crystal, symmetry, case, experiment, method, result
In2NbBr6, "C2/m, monoclinic", -, -, LAK, mean density of states in a window of roughly ±0.2 eV centred on EF 1.034 states/eV per atom
stannite Cu2HgGeS4, I-42m, -2% biaxial strain in the (110) plane, unstrained Cu2HgGeS4 (I-42m): volume 19.84 Å³/atom (diffraction), HSE06 hybrid DFT, mean atomic volume 19.7 Å³ per atom
NpCu4Al8, "I4/mmm, tetragonal", +1.5% (001) biaxial strain, -, DFT (PBEsol), lattice parameter a 8.870 Å; lattice constant c 5.013 Å; ρ 5.954 g/cm^3; avg. NN distance rNN 2.623 Å; shortest Np–X distance (X in the first shell) 3.070 Å; longest Np–neighbour distance in the first coordination sphere 3.377 Å
ScCu3O6, "Cmmm, orthorhombic", uniaxial strain ∥ [010]: -1.5%, -, r2SCAN meta-GGA, mean atomic volume 10.2 Å³ per atom